Computed values

CdZrO3 in R3c, Nb substituting for Zr, 1 in 6 by DFT (PBE) → computed largest energy gap near the Fermi level 2.502 eV, computed energy gap between occupied and unoccupied states 0.000 eV
GeBi2Se2Te2 in R3m, #160 by DFT (LDA) (remark: doubtful: the k-points may have missed a band edge, or a crossing of bands) → computed largest energy gap near the Fermi level 0.249 eV, computed energy gap between occupied and unoccupied states 0.249 eV
MgScGaO4 in Imma by HSEsol → computed largest energy gap near the Fermi level 4.990 eV, computed energy gap between occupied and unoccupied states 4.990 eV
Li2ZnCl4 in I41/amd, Te substituting for Cl, 1 in 16 by PBE0 (remark: doubtful) → computed largest energy gap near the Fermi level 2.442 eV, cell spin magnetic moment 1 μ_B, largest local magnetic moment (spin contribution) 0.495 μ_B
ordered Ge0.4Si0.6 in Cm, #8, P substitutional on Si (site 4 of 6), 1-in-18 replacement by GFN1-xTB (tight binding) → computed largest energy gap near the Fermi level 0.419 eV, computed energy gap between occupied and unoccupied states 0.000 eV
MgO in P42/mnm by DFT (r2SCAN) → computed largest energy gap near the Fermi level 4.277 eV, computed energy gap between occupied and unoccupied states 4.277 eV [experiment: MgO (Fm-3m): band gap 7.6 eV]
PbTi2SnO6 in P4mm, F substituting for O (1-fold site), 16.7% F by DFT (r2SCAN) → computed largest energy gap near the Fermi level 1.260 eV, computed energy gap between occupied and unoccupied states 0.000 eV
hexagonal CdH2O2, Sb substitutional on Cd, 1-in-9 replacement by DFT (LDA) → computed largest energy gap near the Fermi level 1.309 eV, computed energy gap between occupied and unoccupied states 0.000 eV [experiment: CdH2O2 (P-3m1): band gap 4.45 eV (nanostructure, 40 nm, optical absorption)]
Zn2Sn3O8 in P63mc, In substituting for Zn (6-fold site), 1 in 4 by PW91 → computed largest energy gap near the Fermi level 1.210 eV, computed energy gap between occupied and unoccupied states 0.000 eV
scheelite-type HfGeO4 by DFT (PBEsol) → computed largest energy gap near the Fermi level 4.223 eV, computed energy gap between occupied and unoccupied states 4.223 eV
Hf3S4Se2, neutral Se antisite on the S site (site 2 of 4) in a sheet, 27 atoms per supercell by hybrid DFT (HSE06) → computed largest energy gap near the Fermi level 1.685 eV, computed energy gap between occupied and unoccupied states 1.685 eV
ordered In0.5Al0.5N in Cm, #8, neutral native In interstitial, 36 atoms per supercell by PBE+D3 (remark: doubtful: the moment doesn't fit the electron count, so bands are partly filled on this k-mesh) → computed largest energy gap near the Fermi level 0.607 eV, computed energy gap between occupied and unoccupied states 0.000 eV [experiment: In0.5Al0.5N (alloy, wurtzite, P63mc): optical gap 2.56 eV (film, sputtered on sapphire, degenerate n-type 10^20-10^21 cm-3, Burstein-Moss shifted)]